First-principles data

Task: estimate the PBE result for In2GeSnO7 (Cm).
Answer: density 5.640 g/cm³, mean distance to the nearest neighbour 1.907 Å, lattice constant a 6.698 Å, lattice constant b 9.082 Å, lattice constant c 5.259 Å and β of the conventional cell 101.2 °

Q: What does PBE give for Al₂TaNbO₈ (Cm, No. 8) ((001) biaxial strain, ε∥ = -3%, ε⊥ = 0)?
A: The energy relative to the unstrained cell is 27.75 meV/atom and the mean in-plane stress, positive in tension is -12.39 GPa.

Task: estimate the PBE result for BiSbSe₃ (Cc, No. 9).
Answer: computed smallest direct gap 0.984 eV

Task: estimate the PBEsol result for KGeBiBr₂ (P6̄m2, No. 187) (1.5 GPa).
Answer: density of states within about 0.2 eV of the Fermi level 1.025 states/eV per atom

Task: estimate the PW91 result for RuNi₂Si₆ (P3̄m1, No. 164).
Answer: density of states within about 0.2 eV of the Fermi level 0.270 states/eV per atom

Task: estimate the CHGNet 0.3.0 (machine-learned potential) result for gamma-C2S ((001) plane strained biaxially by -4.5%).
Answer: volume 13 Å³ per atom
As measured, unstrained Ca2SiO4 (Pnma) has a volume of 13.72 Å³/atom (diffraction).

Q: What does r²SCAN+rVV10 give for Mn2Fe2PtNi5 (P4mm)?
A: The volume is 12 Å³ per atom.

Task: estimate the HSE06 result for rhombohedral Al4C3 (R-3m).
Answer: computed smallest direct gap 2.934 eV

Q: What does PET-OMat-S+D3(BJ) (machine-learned potential) give for TeSe (P3221)?
A: The volume is 28 Å³ per atom.

Task: estimate the PBEsol result for La₄Ti₃O₁₂ (R3̄, No. 148).
Answer: formation energy -3.5 eV per atom

Q: What does PBEsol give for willemite-II silicon nitride ((001) biaxial strain, ε∥ = +3%, ε⊥ = 0) (remark: doubtful)?
A: The electron effective mass is 0.67 electron masses.
Measurements on Si3N4 (amorphous) find an electron mass of 0.5 m_e (film, approximate value).

Q: What does LDA give for indium monosulfide (P6̄m2, No. 187) ((0001) plane strained biaxially by -1.5%)?
A: The lowest optical phonon at the zone centre (negative if imaginary) is 22.61 cm⁻¹.

Q: What does rev-vdW-DF2 give for WReS2Te2 (P-6m2)?
A: The formation energy is -0.2 eV per atom.

Q: What does PBEsol give for Ga2InN3 (P-3m1)?
A: The density is 7.841 g/cm³, the mean distance to the nearest neighbour is 2.160 Å, the lattice constant a is 3.087 Å, the lattice constant c is 7.601 Å and the mean distance from the Ga site to its 6 nearest neighbours is 2.142 Å.

Task: estimate the HSE06 result for Na₂YAuCl₆ (Fm3̄m, No. 225).
Answer: computed smallest direct gap 3.772 eV

Q: What does CHGNet 0.3.0 (machine-learned potential) give for ZrSi₅N₈ (Pm, No. 6) ((100) plane strained biaxially by -1.6%)?
A: The volume is 12 Å³ per atom.